LAK predicts that ordered Rb0.5Li0.5PbCl3 [P4/mmm] has a hole mass (harmonic mean over directions) of 0.193 m_e.

r2SCAN+D3(BJ) predicts that beta-P4S5 (uniaxial strain ∥ [001]: -0.75%) has a longest distance from S to its first shell of neighbours of 2.129 Å and a mean transverse strain of 0.208 %.

CHGNet 0.3.0 (machine-learned potential) predicts that rutile TiO2 [P42/mnm] (+2% uniaxial strain along [100], other dimensions held) has an energy relative to the unstrained cell of 3.505 meV/atom and a uniaxial stress, positive in tension of 5.223 GPa.

Vashishta (force field) gives InP (uniaxial strain ∥ [111]: +2%, transverse dimensions constant) (remark: without LO-TO splitting) a highest zone-center phonon of 307 cm-1. In experiments on unstrained InP (zinc blende, F-43m), the highest zone-centre phonon is 302 cm⁻¹ (confocal micro-Raman).

DFT (PBE) predicts that AgAl5Te8 [F-43m] has a density of 5.214 g/cm³, a mean distance to the nearest neighbour of 2.730 Å, a lattice constant a of 11.72 Å and a mean distance from the Te site to its 4 nearest neighbours of 2.802 Å.

DFT (PBEsol) gives Ga2Al5As7 [C2] ((100) biaxial strain, ε = -3%) a volume of 22 Å³/atom.

DFT-LDA predicts that WSeTe [P6_3mc] (uniaxial strain ∥ [11-20]: +2%) has a hole mass (harmonic mean over directions) of 0.901 m_e.

MACE-MPA-0 (machine-learned potential) gives cubic Y2O3 [Ia-3] (+2.4% biaxial strain in the (001) plane) a volume of 16 Å³/atom. In the lab, unstrained Y2O3 (Ia-3) shows a volume of 14.81 Å³/atom (diffraction).

SevenNet-0 (machine-learned potential) predicts that La2NiZnSb4 [P-4m2] ((110) biaxial strain, ε = -2.4%) has an energy relative to the unstrained cell of 8.881 meV/atom and a mean in-plane stress, positive in tension of -2.431 GPa.

DFT (PBE) predicts that TaW2N3 [C2/m] (at 7.5 GPa) has a volume of 10 Å³/atom.

PBE0@PBE gives ordered Hf0.5Zr0.5Se2 [I4_1/a] a calculated smallest direct gap of 2.407 eV.

DFT (PBEsol) gives ordered Mg0.25Cd0.25Zn0.5Se [Cm] a lowest optical phonon at the zone centre (negative if imaginary) of 38.36 cm⁻¹.

rigid-ion Morse (force field) gives ordered SrZr0.5Ti0.5O3 [P4/mcc] a shear modulus (Hill average) of 94.78 GPa, a Young's modulus (Hill average) of 237.9 GPa, a highest zone-centre vibration of the computed cell of 955.4 cm⁻¹, an energy relative to the I4/m order of 9.115 meV/atom, a Poisson's ratio (Hill average) of 0.255 and a longitudinal speed of sound in a polycrystal of 7.458 km/s.

GFN1-xTB (tight binding) predicts that ordered WS0.25Se1.75 [Pm] (+1.2% shear, axes [010] and [001]) has a calculated band gap of 1.3 eV.

DFT (PBE) predicts that CsCdF2I [Pmmm] ((001) biaxial strain, ε = -1%) has an energy relative to the unstrained cell of 1.036 meV/atom and a mean in-plane stress, positive in tension of -0.640 GPa.

PET-OMAD-S (machine-learned potential) gives YScSi2O7 [C2] ((001) biaxial strain, ε = +1%) a volume of 12 Å³/atom.

DFT (PBEsol) gives YAlPAs [R3m] (remark: without LO-TO splitting) a highest zone-center phonon of 394 cm-1.

DFT (PBE) predicts that MnNiP [P-62m] ((0001) biaxial strain, ε = -0.8%) has a strain normal to the (0001) plane of 0.820 %.

DFT (PBE) gives ScIn2GaO6 [R3] (+0.75% biaxial strain in the (0001) plane) a hole mass (harmonic mean over directions) of 1.706 m_e.

DFT (PBE) predicts that WGeSi [Cmcm] (uniaxial strain ∥ [100]: +1.6%, transverse dimensions constant) (remark: doubtful) has a density of states within about 0.2 eV of the Fermi level of 0.144 states/eV per atom.

DFT (PBEsol) gives Cd2ZnSeTe2 [P3m1] an elastic constant C44 of 14.26 GPa.

SevenNet-0 (machine-learned potential) predicts that Ti2Ta2NbIr5 [P4/mmm] has a formation energy of -0.7 eV/atom.

RPBE predicts that an ultrathin sheet of MoS2 has an ionization potential of 5.8 eV.

DFT (PBEsol) gives Mn2Co3Pt3 [Pmm2] a volume of 13 Å³/atom.

DFT (PBEsol) gives Pt5InAl [P4/mmm] a density of states within about 0.2 eV of the Fermi level of 0.636 states/eV per atom.

r2SCAN+D3(BJ) gives Ge2PbC3 [P3m1] a volume of 14 Å³/atom.

rVV10 gives Pb3TeO6 [Cmcm] (remark: doubtful) a hole mass (harmonic mean over directions) of 1.352 m_e.

MACE-MPA-0 (machine-learned potential) predicts that CeB5C [P4mm] has an elastic constant C44 of 80.63 GPa.

DFT (PBEsol) gives ordered Cd0.5Zn0.5Se [Cm] ((001) biaxial strain, ε = -1.6%) a longest distance from Se to its first shell of neighbours of 2.636 Å and a strain normal to the (001) plane of 1.712 %.

DFT (PBEsol) predicts that ordered PtGe0.5Si0.5 [Pmn2_1] (+1% biaxial (010) strain at constant perpendicular cell length) has a mean distance to the nearest neighbour of 2.462 Å, a shortest distance from Pt to its first shell of neighbours of 2.423 Å and a longest distance from Pt to its first shell of neighbours of 3.056 Å.

DFT (PBE) predicts that AgCu2Ge [Pm] (uniaxial strain ∥ [010]: -1.5%) has a volume of 15 Å³/atom.

SevenNet-l3i5 (machine-learned potential) predicts that ScGaO3 [R32] has a shear modulus (Hill average) of 74.52 GPa, a Young's modulus (Hill average) of 196.6 GPa, an elastic constant C11 of 310.7 GPa, an elastic constant C12 of 148.5 GPa, an elastic constant C13 of 116.4 GPa and an elastic constant C33 of 261.3 GPa.